First-principles data

| Compound | Space group | Case | Method | Remark | Work function φ [eV] | lab value |
|---|---|---|---|---|---|---|
| Ag2Pt | - | (10-11)-oriented film, slab thickness ca. 11 Å, Miller indices {511} in the underlying cubic lattice, Au substitution at the outermost Ag positions | HSE06 hybrid DFT | - | 5.06 | - |
| monoclinic RhCa2F8 (001) | C2/m, No. 12 | film 12.7 angstroms in thickness | DFT (PBEsol) | - | 6.13 | - |
| cubic SnN2 (001) | Pa-3, No. 205 | film 7.6 angstroms in thickness | DFT (PBEsol) | - | 4.07 | - |
| orthorhombic NiCoGe2 (010) | Pmn2_1, No. 31 | film 15.9 angstroms in thickness | DFT (PBEsol) | - | 4.74 | - |
| CmPd3 | Pm-3m | (111) surface, 4.7 Å film | r2SCAN meta-GGA | not the ground state | 3.88 | - |
| tetragonal PtRhW (110) | I4mm, No. 107 | film 3.9 angstroms in thickness | r2SCAN meta-GGA | - | 4.94 | - |
| cubic AlAgPdHf (110) | F-43m, No. 216 | film 6.8 angstroms in thickness | MS-PBEl | - | 4.13 | - |
| orthorhombic Pt3FeV2 (010) | Cmmm, No. 65 | film 5.7 angstroms in thickness | r2SCAN meta-GGA | not the ground state | 4.86 | - |
| cubic AlCu2Pt (110) | F-43m, No. 216 | film 8.4 angstroms in thickness | r2SCAN+SOC | - | 4.92 | - |
| TiTe2 | P63mc | sheet, 1 layer | r2SCAN+D3(BJ)-ATM+SOC | - | 4.91 | TiTe2 (1T-CdI2 type, P-3m1): work function 5.5 eV ((001) face, very-low-energy electron diffraction) |
| InAsS3 | - | neutral antisite As on the S sublattice (next to 2 As and 1 In) in a sheet, supercell size: 20 atoms | SCAN | doubtful | 5.86 | - |
| rhombohedral AlGa2Rh4Y (10-10) | R-3m, No. 166 | film 6.2 angstroms in thickness | HSE12s | - | 3.86 | - |
| orthorhombic Zn3AuCa (110) | Cmcm, No. 63 | film 5.1 angstroms in thickness | DFT (PBEsol) | - | 3.74 | - |
| CoPdNi | C2/m | (100) surface, 15.9 Å film | HSE06 hybrid DFT | - | 4.38 | - |
| MnSbTe | - | isolated sheet | HSE06 hybrid DFT | doubtful | 4.45 | - |
| tetragonal Sc5GeS4 (110) | I4/m, No. 87 | film 11.7 angstroms in thickness | r2SCAN meta-GGA | - | 2.59 | - |
| tetragonal AuTaHf (100) | P4/nmm, No. 129 | film 5.1 angstroms in thickness | mBEEF | - | 3.82 | - |
| tetragonal Sn2Fe4U (100) | P4_2/mnm, No. 136 | film 10.6 angstroms in thickness | DFT (PBEsol) | doubtful | 4.15 | - |
| tetragonal AlTa4Si (100) | I422, No. 97 | film 6.2 angstroms in thickness | HSE06 hybrid DFT | - | 3.78 | - |
| orthorhombic Ga3La3Ge (010) | Imm2, No. 44 | film 11.1 angstroms in thickness | r2SCAN meta-GGA | - | 3.45 | - |
| tetragonal Co2B (100) | I4/mcm, No. 140 | film 9.8 angstroms in thickness | HISS | doubtful | 3.98 | - |
| hexagonal Sn3PtIr2La3 (10-10) | P-62m, No. 189 | film 13.0 angstroms in thickness | DFT (PBEsol) | - | 2.83 | - |
| perovskite VScO3 (001) | - | film 10.0 angstroms in thickness | r2SCAN meta-GGA | doubtful | 3.63 | - |
| Ta3NbMo2 | P4/mmm | (110) surface, 6.8 Å film | r2SCAN+SOC | - | 4.70 | - |